r2SCAN+rVV10 predicts that P substituting for Si in Ge4Si (R-3m) (1 in 14) has a calculated widest band gap in the vicinity of the Fermi level of 0.525 eV and a calculated energy of the lowest unoccupied state relative to the highest occupied state of 0.000 eV. When undoped Ge0.8Si0.2 (alloy, Fd-3m) is measured, the band gap is 0.86 eV (single crystal). HSE06@PBE predicts that InGa7Se8 (P3m1) has a calculated widest band gap in the vicinity of the Fermi level of 1.335 eV and a calculated energy of the lowest unoccupied state relative to the highest occupied state of 1.335 eV. DFT-HSE06 gives Ga substituting for In (site 2 of 3) in In6As5N (P31m) (1 in 18) a calculated widest band gap in the vicinity of the Fermi level of 0.249 eV and a calculated energy of the lowest unoccupied state relative to the highest occupied state of 0.249 eV. GFN1-xTB (tight binding) gives WSSe (P3m1) a calculated widest band gap in the vicinity of the Fermi level of 0.980 eV and a calculated energy of the lowest unoccupied state relative to the highest occupied state of 0.980 eV. When WSSe (P3m1) is measured, the optical gap is 1.89 eV (film, 1 layer, 4 K, reflectance contrast and photoluminescence). DFT-r2SCAN gives InScSi$_2$O$_7$ (C2, No. 5) a calculated widest band gap in the vicinity of the Fermi level of 4.314 eV and a calculated energy of the lowest unoccupied state relative to the highest occupied state of 4.314 eV. DFT-PBEsol predicts that Al$_2$PAs (Pm, No. 6) has a calculated widest band gap in the vicinity of the Fermi level of 1.228 eV and a calculated energy of the lowest unoccupied state relative to the highest occupied state of 1.228 eV. DFT-PBEsol gives rhombohedral BTO a calculated widest band gap in the vicinity of the Fermi level of 2.327 eV and a calculated energy of the lowest unoccupied state relative to the highest occupied state of 2.327 eV. When BaTiO3 (perovskite, P4mm) is measured, the band gap is 3.3 eV (approximate). HSE06+D3(BJ) predicts that SrCeO3 (P3m1) has a calculated widest band gap in the vicinity of the Fermi level of 3.473 eV and a calculated energy of the lowest unoccupied state relative to the highest occupied state of 3.473 eV. GFN1-xTB (tight binding) predicts that a Re atom occupying a Mo lattice site (Re$_{\mathrm{Mo}}$) (site 3 of 4) in Mo$_4$S$_7$Se (P3m1, No. 156) (substituted fraction x = 1/16) (remark: doubtful: it relaxed to a cell whose proportions differ from the given one's by over 8%) has a calculated widest band gap in the vicinity of the Fermi level of 0.669 eV and a calculated energy of the lowest unoccupied state relative to the highest occupied state of 0.000 eV. HSE06@PBE predicts that WMoSe$_4$ (P$\bar{6}$m2, No. 187) (remark: doubtful: the step to a band edge, which was taken from another method's bands, may not hold here) has a calculated widest band gap in the vicinity of the Fermi level of 1.244 eV and a calculated energy of the lowest unoccupied state relative to the highest occupied state of 1.244 eV. Experiment gives Mo0.5W0.5Se2 (monolayer, P63/mmc) an optical gap of 1.65 eV (monolayer, 12 K, photoluminescence). DFT-PBE gives a neutral vacant Si site (Va$_{\mathrm{Si}}$) in silicon carbide (I$\bar{4}$m2, No. 119) (32-atom simulation cell, +1% equibiaxial strain parallel to (001)) a calculated widest band gap in the vicinity of the Fermi level of 0.267 eV and a calculated energy of the lowest unoccupied state relative to the highest occupied state of 0.000 eV. As measured, undoped SiC (hexagonal, P63mc) has a band gap of 3.0 eV (293 K). DFT-PBE predicts that Ca$_2$AsCl (P3m1, No. 156) ((0001) biaxial strain ε$_∥$ = +1.5%, ordered-cell indexing) has a calculated widest band gap in the vicinity of the Fermi level of 1.708 eV and a calculated energy of the lowest unoccupied state relative to the highest occupied state of 1.708 eV.